rock-salt HgS [Fm-3m] by PET-OMat-S (machine-learned potential) => compression modulus 60 GPa [experimental value: HgS (phase not stated): bulk modulus 68.6 GPa]
La2GeBr2 [R-3m, no. 166], same cell size and shape as La2GeI2 by MACE-MPA-0+D3(BJ) (machine-learned potential) => compression modulus 11 GPa
Cs2SnGeI6 [P4/m] by SevenNet-l3i5 (machine-learned potential) => compression modulus 13 GPa
BaSrHf2O6 [Amm2, no. 38] by SevenNet-l3i5+D3(BJ) (machine-learned potential) (remark: doubtful) => compression modulus 166 GPa
fcc Fe [Fm-3m, no. 225] by DFT (PBE) (remark: not the ground state) => compression modulus 212 GPa [experimental value: bulk modulus 127 GPa (fcc, zero-pressure term of linear pressure fit, synchrotron X-ray diffraction)]
Cu [Fm-3m] by DFT-LDA => compression modulus 186 GPa [experimental value: bulk modulus 140 GPa (293 K, soft)]
AlGa3N4 [Pm-3m, no. 221] by SevenNet-0 (machine-learned potential) => compression modulus 287 GPa
CaCuO2 [P4/mmm, no. 123] by r2SCAN meta-GGA => compression modulus 137 GPa [experimental value: bulk modulus 96 GPa]
ScInAl2O6 [P-3m1, no. 164] by SevenNet-0 (machine-learned potential) => compression modulus 187 GPa
Sr2InSbO6 [P4/mmm] by DFT (PBEsol) => compression modulus 143 GPa
Sr2NbZrO6 [P4/mmm, no. 123] by SevenNet-l3i5 (machine-learned potential) => compression modulus 155 GPa
HfTiGe2 [Pmma, no. 51] by PET-MAD-S 1.6 (machine-learned potential) => compression modulus 114 GPa
B6Sb [R-3m, no. 166] by DFT (PBEsol) => compression modulus 167 GPa
CdTiO2S [P4/mmm, no. 123] by RPBE => compression modulus 109 GPa
InCuGa2O4 [P-6m2, no. 187] by MACE-MPA-0 (machine-learned potential) => compression modulus 126 GPa
rock-salt ScN [Fm-3m] by AM05 => compression modulus 212 GPa [experimental value: bulk modulus 221 GPa (powder, synchrotron XRD in a diamond anvil cell to 53.9 GPa)]